Computed values

| formula | space group | functional | remark | result | expt. |
|---|---|---|---|---|---|
| PaRuSb | F$\bar{4}$3m, #216 | DFT-HSE06 | - | calculated band gap 0.9 eV | - |
| LuRh$_3$In$_2$ | P6/mmm, #191 | DFT-r2SCAN | - | density 10.36 g/cm³; energy above competing phases 349 meV/atom; cohesive energy 4.65 eV/atom; states at Fermi level 0.61 per eV per atom | - |
| WMoO$_4$ | P$\bar{1}$, #2 | DFT-r2SCAN | - | density 8.59 g/cm³; energy above competing phases -12 meV/atom; cohesive energy 6.28 eV/atom; states at Fermi level 0.18 per eV per atom | - |
| SrZrF$_6$ | Cmme, #67 | DFT-r2SCAN | - | net moment 0.0 μB per atom | - |
| BaCaAl | P6$_3$/mmc, #194 | DFT-r2SCAN | - | energy of formation -0.1 eV per atom | - |
| Li$_8$Ni$_{15}$Sn$_4$O$_{27}$ | P1, #1 | r2SCAN+U | the magnetic order is undecided | largest atomic moment 1.69 μB; magnetisation 0.05 T; lead of parallel spins over the best other order -28 meV per magnetic atom | - |
| Mn$_4$PdPt | P4/mmm, #123 | DFT-r2SCAN | - | volume 15 Å³ per atom | - |
| α-Li$_3$N | - | DFT-HSE06 | - | calculated least direct gap 2.27 eV; density 1.35 g/cm³ | density 1.3 g/cm³ |
| CsNa5O3 | P4/nmm | DFT-PBE | - | calculated band gap 1.2 eV | - |
| Li$_7$CuFe$_2$O$_{10}$ | P$\bar{1}$, #2 | r2SCAN+U | - | density 3.85 g/cm³; energy above competing phases 13 meV/atom | - |
| LiAlSi$_4$O$_{10}$ | P2, #3 | DFT-r2SCAN | - | volume 13 Å³ per atom | LiAlSi4O10 (P2/c): volume 13.25 Å³/atom (diffraction) |
| TlAuCl$_2$ | Pnma, #62 | r2SCAN+rVV10 | - | calculated band gap 2.9 eV | - |
| Cs$_2$HfF$_6$ | R$\bar{3}$, #148 | DFT (LDA) | - | density 5.42 g/cm³ | - |
| Ru$_2$TaIn | Fm$\bar{3}$m, #225 | DFT-r2SCAN | - | shear modulus 124 GPa; Young's modulus 319 GPa | - |
| matlockite-type SrIF | - | DFT-r2SCAN | - | calculated least direct gap 5.13 eV | - |
| alpha-Fe$_2$O$_3$ | R$\bar{3}$c, #167 | r2SCAN+rVV10 | - | volume 10 Å³ per atom | volume 10.04 Å³/atom (diffraction) |